First-principles data

With optPBE-vdW, we obtain for orthorhombic PH₂F₃ (space group Cmcm) (at 2 gigapascals) a volume of 10.5 Å3/atom.
Calculations on Ti3Co2Ir3 (space group P-62m) (-2.4% uniaxial strain along [0001]) with PBEsol yield a min. optical phonon freq. at Γ (imag. as negative) of 88.40 cm-1.
Calculations on monoclinic PbCd₂Se₂S (space group Cm) with rev-vdW-DF2 yield a formation energy of -0.51 eV atom⁻¹.
With r2SCAN, we obtain for Sr2Ag2PSb (space group Amm2) a density of states within about 0.4 eV of the Fermi energy of 0.056 states/eV per atom.
Calculations on orthorhombic CuBiZrS₄ (space group Imma) (at 0.5 gigapascals) with r2SCAN yield a volume of 22.2 Å3/atom.
Calculations on monoclinic Mg₃Zn₂STe₄ (space group Cm) with GW (G0W0@r²SCAN) yield a calculated bandgap energy of 3.10 eV.
Calculations on orthorhombic HfPd₃Au₂ (space group Cmmm) with r2SCAN yield a min. optical phonon freq. at Γ (imag. as negative) of 82.44 cm-1.
With HSEsol+SOC, we obtain for Zn6S3Se2Te (space group P3m1) a min. optical phonon freq. at Γ (imag. as negative) of 32.68 cm-1.
With PET-OMAD-S (machine-learned potential), we obtain for cubic CaMgScIn (space group F4̄3m) a formation energy of -0.28 eV atom⁻¹.
With PBEsol, we obtain for tetragonal BaPtZn₂Ge (space group I4mm) an incompressibility of 76 GPa.
With HSE06, we obtain for Y3CuSi2Al3 (space group P-62m) a calculated bandgap energy of 0.00 eV.
Calculations on tetragonal Ba₂TlNbO₆ (space group I4/m) with PBEsol yield a formation energy of -2.44 eV atom⁻¹.
With HSE06, we obtain for tetragonal Hf₄ZnGa (space group I422) a volume of 19.8 Å3/atom.
With r2SCAN, we obtain for Mg3ZnO4 (space group P-6m2) (at 1.5 GPa) a lattice parameter along the a axis of 3.465 angstrom, a length of lattice vector c of 8.413 angstrom, a calculated density of 3.841 g cm⁻³, a mean NN distance of 2.000 angstrom, a shortest center-to-vertex distance in the Mg coordination polyhedron of 2.000 angstrom and a distance from Mg to its farthest first-shell neighbor of 2.106 angstrom.
With r2SCAN, we obtain for zinc-blende beryllium sulphide (biaxially strained by +1.5% in the (001) plane) a min. optical phonon freq. at Γ (imag. as negative) of 540.3 cm-1.
With PET-OMat-S (machine-learned potential), we obtain for tetragonal NiNbAl₂ (space group P4/mmm) a volume of 14.6 Å3/atom.
Calculations on Sc2Zr3N4 (space group P-3m1) with PET-OMAD-S (machine-learned potential) (remark: doubtful: the cell is unstable against strain in DFT) yield an isotropic shear modulus μ (Hill approximation) of 99.57 GPa, an E_Hill of 253.1 GPa, an elastic tensor component C11 of 353.1 GPa, an elastic tensor component C12 of 90.12 GPa, an elastic tensor component C13 of 110.5 GPa and an elastic tensor component C33 of 328.8 GPa.
With AM05, we obtain for TiAgB (space group Cmcm) (-2.4% biaxial strain in the (100) plane) a density of states within about 0.2 eV of the Fermi energy of 0.363 states/eV per atom.
Calculations on Fe2CoPtNi2 (space group P4mm) with PET-OMat-S (machine-learned potential) yield a volume of 12.1 Å3/atom.
Calculations on triclinic Tc₂As₃P₅ (space group P1) with PET-OMat-S (machine-learned potential) yield an isotropic shear modulus μ (Hill approximation) of 76.49 GPa, an E_Hill of 189.8 GPa, a polycrystalline Poisson's ratio ν (Hill average) of 0.240, a speed of sound (longitudinal, polycrystalline) of 6.385 km/s, a transverse sound velocity vt of the polycrystalline aggregate of 3.733 km/s and a Debye temperature derived from elastic moduli of 475.5 K.
Calculations on tetragonal LaAuSi (space group I4̄m2) with r2SCAN yield a phonon-limited in-plane resistivity ρab at 300 K of 65.69 μΩ cm, a ρc (phonon-limited, 300 K) of 152.2 μΩ cm, a λe-ph of 0.496 and an electronic mean free path ℓ at 300 K of 3.217 nm.
Calculations on triclinic Ga₄Se₂Te₃S (space group P1) with PET-OMat-S (machine-learned potential) yield an isotropic shear modulus μ (Hill approximation) of 16.91 GPa, an E_Hill of 40.63 GPa, a largest normal-mode wavenumber at the simulation cell's Brillouin-zone center of 283.5 cm-1, an excess enthalpy over a mechanical mixture of Imm2 Ga₂SeTe₂ and Imm2 Ga₂SeS₂ of 15.51 meV atom⁻¹, a polycrystalline Poisson's ratio ν (Hill average) of 0.201 and a speed of sound (longitudinal, polycrystalline) of 3.068 km/s.
With r²SCAN-L, we obtain for orthorhombic Cu₂GeS₂Te (space group Imm2) (+2% [010] uniaxial strain) a volume of 21.3 Å3/atom.
Calculations on hexagonal YTeH (space group P6̄m2) with SevenNet-0+D3(BJ) (machine-learned potential) yield an elastic tensor component C44 of 47.35 GPa, a polycrystalline Poisson's ratio ν (Hill average) of 0.229, a speed of sound (longitudinal, polycrystalline) of 4.517 km/s, a transverse sound velocity vt of the polycrystalline aggregate of 2.679 km/s and a Debye temperature derived from elastic moduli of 333.2 K.
Calculations on BaSe3 (space group Cmcm) with HSE06 yield an effective mass of electrons of 0.34 m_e.
With MS1, we obtain for Ga3AlSb2P2 (space group Cmm2) a directional harmonic mean hole mass ⟨1/mh*⟩⁻¹ of 0.148 m_e.
Calculations on rhombohedral aluminium monoxycarbide (space group R3̄m) with HSE06 yield a volume of 9.9 Å3/atom.
With r2SCAN, we obtain for tetragonal magnesium gallium selenide (space group I4̄) (remark: without LO-TO splitting) a highest Γ-point phonon frequency of 284 cm-1.
With r2SCAN, we obtain for tetragonal Zr₂SiGeO₈ (space group I4̄m2) (remark: without LO-TO splitting) a highest Γ-point phonon frequency of 974 cm-1.
With r2SCAN, we obtain for rhombohedral cesium hexafluoroiodate(V) (space group R3̄) a min. optical phonon freq. at Γ (imag. as negative) of -76.11 cm-1, a direction-averaged optical dielectric constant of 2.336, a zero-frequency electronic refractive index (directional average) of 1.528 and a signed birefringence (nε − nω) of 0.022.
With PBEsol, we obtain for cubic Ba₂GaSbO₆ (space group Fm3̄m) an incompressibility of 154 GPa.
Calculations on tetragonal Pt₂CdZn (space group P4/mmm) with PBEsol yield a volume of 15.3 Å3/atom. Measurements on Pt2CdZn (P4/mmm) find a volume of 15.22 Å³/atom (diffraction).